DFT results

compound	space group	theory	remark	E_f [eV atom⁻¹]	measured
Ta2Nb2CN3	P-6m2, No. 187	PBE	-	-0.84	-
BiSbSTe2	R3m, No. 160	MACE-MPA-0+D3(BJ) (machine-learned potential)	-	-0.28	-
HfTa2TiSi4	Pmm2, No. 25	rev-vdW-DF2	doubtful: it includes the strain energy of another functional's geometry	-0.34	-
CdZnSnGeO6	R3, No. 146	MACE-MPA-0 (machine-learned potential)	-	-1.61	-
CdAl2SnO6	P-6m2, No. 187	LDA	-	-1.81	-
ZrSiO4	P-3m1, No. 164	r2SCAN	-	-3.02	ZrSiO4 (I41/amd): formation enthalpy -2024 kJ/mol (298 K, NIST-JANAF thermochemical tables)
GeSi4C5	Cm, No. 8	PBE	-	-0.14	-
TaNb3S8	Cmmm, No. 65	PBEsol	-	-0.97	-
Cu4In	P-6m2, No. 187	PBE+D4	doubtful: it includes the strain energy of another functional's geometry	0.25	-
ScTaO2S2	R-3m, No. 166	r2SCAN	doubtful: it includes the strain energy of another functional's geometry	-1.90	-
MoRuGe2	P21, No. 4	rSCAN	-	-0.16	-
NbMoSe4	Cm, No. 8	SevenNet-l3i5 (machine-learned potential)	doubtful: it includes the strain energy of another functional's geometry	-0.75	-